With PBEsol+SOC, we obtain for SnMn3 in Fm-3m (-4.5% [001] uniaxial strain, lateral dimensions fixed) (remark: not the ground state; doubtful) a mean density of states in a window of roughly ±0.2 eV centred on EF of 0.716 states/eV per atom, a highest spin magnetic moment among all atomic sites of 2.919 μB and a maximum on-site orbital magnetic moment (absolute value) of 0.023 μB. When unstrained SnMn3 (hexagonal, AB-stacked breathing kagome, P63/mmc) is measured, the ordered moment is 3 μB (for Mn, neutron diffraction).
With PBEsol, we obtain for Sn2Pd3Ag3 in R3m ([0001]–[1-100] shear strain: +6.75%) a mean density of states in a window of roughly ±0.2 eV centred on EF of 0.324 states/eV per atom, an E_strain of 5.669 meV/atom and a τ of 1.608 GPa.
With PBEsol, we obtain for Ni5AgCo2 in P2 (+1.5% (001) biaxial strain, out-of-plane dimension fixed) a mean density of states in a window of roughly ±0.2 eV centred on EF of 1.302 states/eV per atom, a near-EF spin polarization of -74.24 %, a highest spin magnetic moment among all atomic sites of 1.741 μB, an E_strain of 7.094 meV/atom and an average in-plane normal stress (+ tensile, − compressive) of 6.724 GPa.
Calculations on RuKO3 in R-3 (+4.5% (0001) biaxial strain, out-of-plane dimension fixed) with r²SCAN (remark: doubtful: the average over energy may be far from the value at the Fermi level itself, and can even change the other way) yield a mean density of states in a window of roughly ±0.2 eV centred on EF of 0.554 states/eV per atom.
With PBEsol, we obtain for Sc2Cu2Ga in P4/mbm (remark: doubtful) a mean density of states in a window of roughly ±0.2 eV centred on EF of 0.721 states/eV per atom.
Calculations on IrFeTi2 in P4/mmm with PBEsol yield a mean density of states in a window of roughly ±0.2 eV centred on EF of 0.728 states/eV per atom, a mean magnitude of the group velocity on the Fermi surface of 3.312 10⁵ m/s, a near-EF spin polarization of 39.98 %, an arithmetic mean of the Voigt and Reuss shear moduli of 85.26 GPa, a Hill-averaged Young's modulus of 226.3 GPa and an elastic tensor component C11 of 351.9 GPa.
With PBEsol+SOC, we obtain for MnTe in P4/nmm (remark: not the ground state) a mean density of states in a window of roughly ±0.2 eV centred on EF of 0.903 states/eV per atom, a highest spin magnetic moment among all atomic sites of 1.832 μB and a maximum on-site orbital magnetic moment (absolute value) of 0.034 μB. As measured, MnTe (NiAs type, P63/mmc) has an ordered moment of 5 μB (for Mn).
Calculations on GaLuLa6O in F-43m with PBEsol yield a mean density of states in a window of roughly ±0.2 eV centred on EF of 1.317 states/eV per atom.
Calculations on Co2Pt2Ni3 in Cm with LDA yield a mean density of states in a window of roughly ±0.2 eV centred on EF of 1.164 states/eV per atom, a near-EF spin polarization of -67.04 % and a highest spin magnetic moment among all atomic sites of 1.779 μB.
Calculations on LuMg4La3 in P4/mmm (+0.75% (001) biaxial strain) with HSE06 yield a mean density of states in a window of roughly ±0.2 eV centred on EF of 0.952 states/eV per atom, an E_strain of 0.518 meV/atom and an average in-plane normal stress (+ tensile, − compressive) of 0.328 GPa.
With SCAN, we obtain for AgPdSr2 in P4/mmm a mean density of states in a window of roughly ±0.2 eV centred on EF of 0.479 states/eV per atom and a mean magnitude of the group velocity on the Fermi surface of 5.928 10⁵ m/s.
Calculations on Ni2LaSb2 in I4/mmm with LDA yield a mean density of states in a window of roughly ±0.2 eV centred on EF of 0.389 states/eV per atom.
Calculations on Pt7Al in Fm-3m (+1% uniaxial strain along [111]) with r²SCAN (remark: doubtful: the average over energy may be far from the value at the Fermi level itself, and can even change the other way) yield a mean density of states in a window of roughly ±0.2 eV centred on EF of 1.025 states/eV per atom.
With r2SCAN+rVV10, we obtain for GaMg2 in P-62m a mean density of states in a window of roughly ±0.2 eV centred on EF of 0.292 states/eV per atom.
With PBEsol, we obtain for PtPd3Te6 in R3m a mean density of states in a window of roughly ±0.2 eV centred on EF of 0.391 states/eV per atom.
With PBEsol, we obtain for Fe4RuTi5 in P4/mmm (ε_[110] = +1.6%, uniaxial) a mean density of states in a window of roughly ±0.2 eV centred on EF of 0.340 states/eV per atom, an E_strain of 2.245 meV/atom and an applied uniaxial stress (σ > 0 for tension) of 3.803 GPa.
Calculations on Pd2B in I4/mcm with PBEsol+SOC yield a mean density of states in a window of roughly ±0.2 eV centred on EF of 0.389 states/eV per atom.
Calculations on AlB2-type HfB2 in P6/mmm (+3% [0001] uniaxial strain, lateral dimensions fixed) with WC yield a mean density of states in a window of roughly ±0.2 eV centred on EF of 0.102 states/eV per atom.
Calculations on ZrW2S5Te in P3m1 with LDA yield a mean density of states in a window of roughly ±0.2 eV centred on EF of 0.236 states/eV per atom.
With PBEsol, we obtain for Mo2VHfN2 in Amm2 a mean density of states in a window of roughly ±0.2 eV centred on EF of 0.693 states/eV per atom.
Calculations on NiWP in P-62m (-3.6% [0001] uniaxial strain, lateral dimensions fixed) with mBEEF yield a mean density of states in a window of roughly ±0.2 eV centred on EF of 0.647 states/eV per atom.
Calculations on TiMn2Se6 in P-3m1 (at 4 GPa) with r²SCAN yield a mean density of states in a window of roughly ±0.2 eV centred on EF of 0.322 states/eV per atom, a near-EF spin polarization of 62.35 % and a highest spin magnetic moment among all atomic sites of 3.322 μB.
Calculations on hcp Co in P63/mmc with WC yield a mean density of states in a window of roughly ±0.2 eV centred on EF of 0.847 states/eV per atom, a mean magnitude of the group velocity on the Fermi surface of 3.696 10⁵ m/s, a near-EF spin polarization of -59.70 % and a highest spin magnetic moment among all atomic sites of 1.628 μB. In the lab, Co (P63/mmc) shows an ordered moment of 1.72 μB (for Co, 0 K, neutron diffraction).
With PBEsol, we obtain for L12 Ni3Pt (ε_[110] = +3%, uniaxial) a mean density of states in a window of roughly ±0.2 eV centred on EF of 1.590 states/eV per atom, a mean magnitude of the group velocity on the Fermi surface of 2.579 10⁵ m/s, a near-EF spin polarization of -66.62 %, a highest spin magnetic moment among all atomic sites of 0.767 μB, an E_strain of 7.992 meV/atom and an applied uniaxial stress (σ > 0 for tension) of 7.157 GPa.